Computed values

- Fe2Co3, (0001) film, about 10 Å thick ({111} on the underlying cubic axes), with Mn for the outermost Fe: r2SCAN meta-GGA density of electronic states g(E) within roughly 0.2 eV on either side of the Fermi level 0.906 states/eV per atom, spin polarization P close to the Fermi level -55.22 %, maximum spin magnetic moment on a single atom 3.344 μ_B
- MgCd2HgTe4 (I-42m), neutral Hg-on-Mg antisite, 40-atom cell, from the pure elements: HSE06 hybrid DFT ΔEf 1.52 eV
- CuInS2 (11-20) (R3m), 9.7 Å thick: r2SCAN meta-GGA surface energy σ 0.43 J/m^2
- L12 Fe3Pt (Pm-3m), Pd substituting for Fe, 1 in 24: PBEsol+DMFT largest lasting magnetic moment of any d shell in the paramagnetic regime 2.123 μ_B, maximum instantaneous local moment of a d shell 2.567 μ_B
- Ca3YZr2N6, (010)-oriented slab, ~10 Å thick ({11-20} of the parent hexagonal lattice), outermost Ca replaced by Sr: DFT (PBEsol) workfunction 3.36 eV
- Rb2KVOF5 (I4mm), Na substituting for Rb, on 1 of 6 sublattice sites: BLYP total spin moment ms of the cell 3 μ_B, maximum spin magnetic moment on a single atom 0.973 μ_B
- cubic Laves phase Mg2Th, K substituting for Th, on 1 of 8 sublattice sites: HSE06 hybrid DFT substitution energy 1.35 eV
- Rh2CoCu2Al5 (010) (Amm2), 4.2 Å thick: HSE06 hybrid DFT density of electronic states g(E) within roughly 0.2 eV on either side of the Fermi level 0.329 states/eV per atom, spin polarization P close to the Fermi level -9.26 %, maximum spin magnetic moment on a single atom 1.669 μ_B
- Mn2Ga2Si (0001) (P-3m1), 14.9 Å thick: r2SCAN meta-GGA density of electronic states g(E) within roughly 0.2 eV on either side of the Fermi level 0.497 states/eV per atom, spin polarization P close to the Fermi level -53.93 %, maximum spin magnetic moment on a single atom 3.369 μ_B
- NaLaNiWO6 (P21/m), Ca substituting for Na, 1 in 4: HSE06 hybrid DFT theoretical maximum bandgap in the neighbourhood of the Fermi energy 3.014 eV, theoretical occupied-unoccupied gap 1.063 eV, total spin moment ms of the cell 7 μ_B, maximum spin magnetic moment on a single atom 1.752 μ_B
- CdO (Fm-3m): DFT (PBEsol) mean atomic volume 12.9 Å3/atom; vs experiment: volume 12.94 Å³/atom (diffraction)
- BiAsSe3 (R3m), isolated sheet, 2 ML: optB88-vdW cleaving energy 0.39 J/m^2
- CaSn2S5 (Pmmn), sheet, 1 layer: r²SCAN+D3(BJ) electron affinity 4.79 eV
- TiTaMoCo (F-43m): DFT (PBEsol) theoretical band gap 0.00 eV
- MgZnSi2O6 (C2/c): rigid-ion Morse (force field) bulk modulus B 97 GPa
- BaCrO4 (I41/a), Mo substituting for Cr, on 1 of 10 sublattice sites: DSH theoretical maximum bandgap in the neighbourhood of the Fermi energy 6.142 eV, theoretical occupied-unoccupied gap 6.142 eV; vs experiment: undoped BaCrO4 (Pnma): band gap 2.63 eV (powder, UV-visible diffuse reflectance)
- LaRhPdGa2 (100) (P4/nmm), 8.7 Å thick: HSE06 hybrid DFT (remark: doubtful: it includes the strain energy of another functional's geometry) surface energy σ 1.31 J/m^2
- LaSF (P4/nmm): PBEsol0 theoretical maximum bandgap in the neighbourhood of the Fermi energy 2.921 eV, theoretical occupied-unoccupied gap 2.921 eV; vs experiment: optical gap 3.0 eV (tetragonal, PbFCl type, diffuse reflectance)
- ZrSSe (Pm): DFT (PBEsol) theoretical maximum bandgap in the neighbourhood of the Fermi energy 0.271 eV, theoretical occupied-unoccupied gap 0.271 eV; vs experiment: ZrSSe (P-3m1): band gap 1.46 eV (single crystal, n-type, approximate)
- MgGa2SnN4 (I-42m), vanadium substituting for Sn, on 1 of 4 sublattice sites: TM maximum spin magnetic moment on a single atom 0.858 μ_B
- NbNi4 (Imma): DFT (PBEsol) density of electronic states g(E) within roughly 0.2 eV on either side of the Fermi level 0.535 states/eV per atom, Voigt–Reuss–Hill shear modulus 77.15 GPa, E_Hill 208.3 GPa, VRH Poisson's ratio 0.350, isotropic aggregate VP 5.984 km/s, isotropic aggregate VS 2.875 km/s
- BaCo2O3 (P2/m): r2SCAN meta-GGA ρ 5.707 g/cm^3, average nearest-neighbor distance ⟨dNN⟩ 1.987 Å, average nearest-neighbor distance around Ba (CN = 8) 2.814 Å
- SrZnSi (P-6m2): PET-OMat-S (machine-learned potential) bulk modulus B 49 GPa
- B4PAs2Sb (Cm), neutral P antisite on the Sb site, calculated in a cell of 48 atoms: GFN1-xTB (tight binding) theoretical maximum bandgap in the neighbourhood of the Fermi energy 1.200 eV, theoretical occupied-unoccupied gap 1.200 eV
- Cr3Si-type Mo3Si, Ir substituting for Mo, on 1 of 24 sublattice sites: SCAN+rVV10 (remark: doubtful: it includes the strain energy of another functional's geometry) substitution energy 0.73 eV
- V2Ir3Zn (P4/mmm), Cu substituting for Zn, on 1 of 4 sublattice sites: rev-vdW-DF2 density of electronic states g(E) within roughly 0.4 eV on either side of the Fermi level 0.890 states/eV per atom
- Bi5SbSe3Te6, neutral Te vacancy (site 5 of 6) in a sheet, 30-atom cell: r2SCAN meta-GGA theoretical occupied-unoccupied gap 0.307 eV
- Pt2Sn5, (10-11)-oriented slab, approximately 8 Å thick, with Pb on the outermost Sn sites: DFT (PBEsol) density of electronic states g(E) within roughly 0.2 eV on either side of the Fermi level 0.410 states/eV per atom
- Nb3TeCl7 (P-3m1): r²SCAN+D3(BJ) a-axis lattice constant 6.893 Å, c-axis length 12.66 Å, ρ 4.173 g/cm^3, average nearest-neighbor distance ⟨dNN⟩ 2.499 Å, average interlayer distance d 6.329 Å
- Zr5Ti4Ir4 (101) (I4/m), 4.0 Å thick: MS1 density of electronic states g(E) within roughly 0.2 eV on either side of the Fermi level 1.156 states/eV per atom
- Mg2Cu3P (10-10) (P63/mmc), 12.9 Å thick: r2SCAN meta-GGA (remark: doubtful) workfunction 3.84 eV
- Ga8As5SeSb2 (P1), two dopants in close proximity: PET-OMat-S (machine-learned potential) pair association energy (negative favors association) 0.312 eV